When D022 Ni3V is calculated with PET-OMat-S (machine-learned potential) (remark: without LO-TO splitting), the highest-frequency Γ mode without LO–TO splitting is 268 cm⁻¹. We ran r2SCAN on Ni5Sn [C2/m, no. 12] (remark: without LO-TO splitting) and found that its highest-frequency Γ mode without LO–TO splitting is 287 cm⁻¹. We ran CHGNet 0.3.0 (machine-learned potential) on stannite Cu2MnSnSe4 [I-42m] (+2% biaxial strain in the (001) plane) (remark: without LO-TO splitting) and found that its highest-frequency Γ mode without LO–TO splitting is 171 cm⁻¹. We ran PBEsol on Ga2O3 [Ia-3] (at 6 GPa) (remark: without LO-TO splitting) and found that its highest-frequency Γ mode without LO–TO splitting is 722 cm⁻¹. Experimentally, Ga2O3 (beta (monoclinic), C2/m) at ambient pressure has a highest zone-centre phonon of 766.2 cm⁻¹ (single crystal, Raman spectroscopy). We ran PET-OMat-S (machine-learned potential) on AlAsB5P5 [Pm, no. 6] (+2% uniaxial strain along [010]) (remark: without LO-TO splitting) and found that its highest-frequency Γ mode without LO–TO splitting is 742 cm⁻¹. We ran PET-MAD-S 1.6 (machine-learned potential) on Al2MoPt [P4/mmm, no. 123] (-2% biaxial strain in the (001) plane) (remark: without LO-TO splitting) and found that its highest-frequency Γ mode without LO–TO splitting is 393 cm⁻¹. When CoSi2 [I4/mcm, no. 140] is calculated with LDA (remark: without LO-TO splitting), the highest-frequency Γ mode without LO–TO splitting is 440 cm⁻¹. When MgPt2Ni [Cmmm] (+4.5% shear strain between [010] and [100]) is calculated with MACE-MPA-0 (machine-learned potential) (remark: without LO-TO splitting), the highest-frequency Γ mode without LO–TO splitting is 321 cm⁻¹. We ran PET-OMat-S (machine-learned potential) on MgPb2S4Sn [P2/m, no. 10] (+1.2% uniaxial strain along [100]) (remark: without LO-TO splitting) and found that its highest-frequency Γ mode without LO–TO splitting is 240 cm⁻¹. We ran PBEsol on Ni2Si2Zr [I4/mmm, no. 139] (remark: without LO-TO splitting) and found that its highest-frequency Γ mode without LO–TO splitting is 501 cm⁻¹. We ran PBEsol on As2SSc3 [P-3m1, no. 164] (+2.4% biaxial strain in the (0001) plane) (remark: without LO-TO splitting) and found that its highest-frequency Γ mode without LO–TO splitting is 287 cm⁻¹. We ran MACE-MPA-0+D3(BJ) (machine-learned potential) on YPSe4 [P-1] (at 0.5 GPa) (remark: without LO-TO splitting) and found that its highest-frequency Γ mode without LO–TO splitting is 428 cm⁻¹. When Ge4P4Ru [P1, no. 1] (-3% biaxial strain in the (001) plane) is calculated with PBEsol (remark: without LO-TO splitting), the highest-frequency Γ mode without LO–TO splitting is 436 cm⁻¹. When Cd2CuInSe4 [Cm, no. 8] is calculated with r2SCAN (remark: without LO-TO splitting), the highest-frequency Γ mode without LO–TO splitting is 205 cm⁻¹. When CuMgNiSn [F-43m, no. 216] is calculated with rev-vdW-DF2 (remark: without LO-TO splitting), the highest-frequency Γ mode without LO–TO splitting is 257 cm⁻¹. When In3Ga [Pm-3m] is calculated with LDA (remark: without LO-TO splitting), the highest-frequency Γ mode without LO–TO splitting is 127 cm⁻¹. When O3Sn2 [P21/c, no. 14] is calculated with r2SCAN (remark: without LO-TO splitting), the highest-frequency Γ mode without LO–TO splitting is 648 cm⁻¹. We ran PBEsol on O4SnZn2 [I-42d, no. 122] (remark: without LO-TO splitting) and found that its highest-frequency Γ mode without LO–TO splitting is 644 cm⁻¹. When O4SnZn2 (inverse spinel, Fd-3m) is measured, the highest zone-centre phonon is 667 cm⁻¹ (ceramic, 300 K, Raman spectroscopy). When CsHg2Li2RbS4 [Cmm2, no. 35] is calculated with PBEsol (remark: without LO-TO splitting), the highest-frequency Γ mode without LO–TO splitting is 386 cm⁻¹. When HgZnSe2 [Cm] is calculated with PET-MAD-S 1.6 (machine-learned potential) (remark: without LO-TO splitting), the highest-frequency Γ mode without LO–TO splitting is 212 cm⁻¹. We ran PET-OMAD-S (machine-learned potential) on SrPdAs [P63/mmc] (remark: without LO-TO splitting) and found that its highest-frequency Γ mode without LO–TO splitting is 232 cm⁻¹. When Ag2AsS3 [Imm2, no. 44] (-4.5% biaxial strain in the (100) plane) is calculated with PET-OMat-S (machine-learned potential) (remark: without LO-TO splitting), the highest-frequency Γ mode without LO–TO splitting is 359 cm⁻¹. When P2ScY2Zr [Immm, no. 71] is calculated with r2SCAN (remark: without LO-TO splitting), the highest-frequency Γ mode without LO–TO splitting is 264 cm⁻¹. We ran PBEsol on Sr4Zn [Pm-3m, no. 221] (on the lattice of Sr4Ag) (remark: without LO-TO splitting) and found that its highest-frequency Γ mode without LO–TO splitting is 156 cm⁻¹. We ran PBEsol on Ga2InP2Sb [Imm2, no. 44] (-1.5% uniaxial strain along [010]) (remark: without LO-TO splitting) and found that its highest-frequency Γ mode without LO–TO splitting is 333 cm⁻¹. When CdCu2HfSe2Te2 [Fmm2, no. 42] (+0.5% biaxial strain in the (001) plane) is calculated with PBEsol (remark: without LO-TO splitting), the highest-frequency Γ mode without LO–TO splitting is 228 cm⁻¹. We ran PET-MAD-S 1.6 (machine-learned potential) on ordered Mg0.5Hg0.5Te [Pmn21, no. 31] (at 1 GPa) (remark: without LO-TO splitting) and found that its highest-frequency Γ mode without LO–TO splitting is 275 cm⁻¹. When CdHgMg2Se4 [Pm, no. 6] is calculated with PBEsol (remark: without LO-TO splitting), the highest-frequency Γ mode without LO–TO splitting is 294 cm⁻¹. When SrPH [R3m] is calculated with PBEsol (remark: without LO-TO splitting), the highest-frequency Γ mode without LO–TO splitting is 2095 cm⁻¹. We ran HSE06 on CaCo2SbSi [I4mm, no. 107] (+1.2% biaxial strain in the (001) plane) (remark: without LO-TO splitting) and found that its highest-frequency Γ mode without LO–TO splitting is 373 cm⁻¹. When In2NSc2 [R-3m, no. 166] is calculated with MACE-MPA-0 (machine-learned potential) (remark: without LO-TO splitting), the highest-frequency Γ mode without LO–TO splitting is 413 cm⁻¹. When As2O2Se [I4/mmm, no. 139] is calculated with PBEsol (remark: without LO-TO splitting), the highest-frequency Γ mode without LO–TO splitting is 454 cm⁻¹.